Computed values

compound; space group; system; theory; remark; result; experimental value
triclinic Ag2PbP2O7 (silver lead pyrophosphate); P-1; (100) surface plane; r2SCAN; -; surface energy σ 0.35 J m⁻²; -
tetragonal Cd4Te2SeS; I-4; -; DD-RSH-CAM with spin-orbit coupling; -; calculated band gap 1.78 eV; -
monoclinic LaSb3S6; P21/m; -; r2SCAN; -; magnetization M 0.00 μB per atom; -
RbU3O9; P6/mmm; -; r2SCAN; the magnetic order is undecided; "largest site-resolved magnetic moment 0.30 Bohr magnetons; magnetization 0.05 T; absolute spin polarisation at the Fermi level 100 %; energy advantage of parallel spin alignment over the best alternative arrangement 0.0 meV per magnetic atom"; -
HoGaGe; P63/mmc; -; r2SCAN; -; heat of formation -0.66 eV per atom; -
MgZnTe2; P-4m2; -; r²SCAN+rVV10; -; "elongation of the equilibrium crystal shape 1; ECS flatness 1.04; percentage area of the main crystallographic form in the equilibrium habit 61 %; average surface energy of the equilibrium crystal shape 0.44 J m⁻²; ΔE_f (5 nm particle) -0.649 eV per atom; sphericity (Wulff construction) 0.917"; -
monoclinic Y4N2Te2S; C2/m; -; G0W0 with spin-orbit coupling; -; calculated band gap 2.02 eV; -
rock-salt vanadium monocarbide(100) surface; -; slab: large; the study of adsorption in HSE06 (starting from r²SCAN's structures); -; HSE06-calculated oxygen adsorption energy ΔE_O 0.715 eV; -
LaY15Mo16O48; Cm; -; r²SCAN+U; -; incompressibility 185 GPa; -
monoclinic BiSb3S6; P21/m; -; r²SCAN+rVV10; -; calculated band gap 1.45 eV; -
triclinic Ca16Sn15SbO48; P-1; -; r²SCANh; -; "theoretical density 5.57 g cm⁻³; energy above the convex hull of competing phases 17 meV per atom"; -
Fe2Mo3O12; Pbcn; -; r2SCAN; -; "theoretical density 3.51 g cm⁻³; energy above the convex hull of competing phases -4 meV per atom; cohesive energy 5.51 eV per atom"; -
monoclinic HfSe3 (hafnium triselenide); P21/m; -; r²SCAN+rVV10; -; "theoretical density 7.30 g cm⁻³; energy above the convex hull of competing phases -14 meV per atom; cohesive energy 4.88 eV per atom"; -
Al2SbP; I-42d; -; HSE06; -; V/N 24.5 Å³ per atom; -
rhombohedral ordered LiBr0.2Cl0.8; R-3m; -; r2SCAN; -; incompressibility 33 GPa; -
trigonal CaZn2As2(10-11) surface; P-3m1; -; r2SCAN; -; surface energy σ 0.48 J m⁻²; -
orthorhombic MgZn2O3(010) surface; Imm2; -; r2SCAN; -; valence band maximum below the vacuum level 6.27 eV; -
trigonal W2AlSi3(0001) surface; P3112; -; the study of a molecule's splitting in DFT (RPBE, on a path from the gas that only a learned potential relaxed); on the WSi2 side of (0001); DFT-RPBE H2 dissociation barrier starting from the gas-phase molecule 0.00 eV; -
tetragonal RbNdTe4; P4/nbm; -; HSE06; 4f levels left out; calculated band gap 0.79 eV; -
Hf36P; P-3m1; no spin; r2SCAN; -; "theoretical density 12.99 g cm⁻³; cohesive energy 6.33 eV per atom; total DOS at the Fermi energy 0.617 per eV per atom"; -
alpha-Si3N4; P31c; -; HSE06; -; calculated minimum vertical gap between the valence and conduction bands 6.20 eV; optical gap = 5.6 eV (powder, diffuse reflectance edge)
trigonal SrBi2O6; P-31m; -; an optimally tuned hybrid with spin-orbit coupling; -; calculated band gap 3.28 eV; optical gap = 2.0 eV (diffuse reflectance)
monoclinic In4Ge2O8(OH)F3; Pc; -; r2SCAN; -; heat of formation -1.99 eV per atom; -
ZnInAsTe; Pmm2; neutral Zn vacancy; r²SCAN+rVV10; -; net moment change per monovacancy (ΔM_vac) 0.00 Bohr magnetons; -
trigonal BaSr2MgSi2O8; P-3m1; face: (1 1 0); a search for surface states (r²SCAN); -; calculated energy gap at the crystal face 4.04 eV; -
hexagonal NiNb4S8; P63/mmc; -; r2SCAN; -; magnetization M 0.13 μB per atom; -
Ag3PSe4; Pmn21; -; r2SCAN; -; "elastic shear modulus 13 GPa; E-modulus 34 GPa"; -
monoclinic SiTe3; P21/c; -; r2SCAN; -; "theoretical density 4.18 g cm⁻³; energy above the convex hull of competing phases 24 meV per atom; cohesive energy 2.93 eV per atom"; -
tetragonal ZrTaN; P4/nmm; -; r²SCAN+rVV10; -; heat of formation -1.32 eV per atom; -
triclinic BaGa2GeS6 (BGGS); P1; neutral missing S atom; r2SCAN; -; net moment change per monovacancy (ΔM_vac) 0.00 Bohr magnetons; -
tetragonal HgSb2; I4122; -; r²SCAN+rVV10; -; "theoretical density 7.79 g cm⁻³; energy above the convex hull of competing phases 73 meV per atom; cohesive energy 2.04 eV per atom; total DOS at the Fermi energy 0.17 per eV per atom"; -
monoclinic Cd2UO5; C2/c; -; HSE06; -; "calculated minimum vertical gap between the valence and conduction bands 3.91 eV; calculated band-gap energy (incl. SOC) 3.62 eV"; -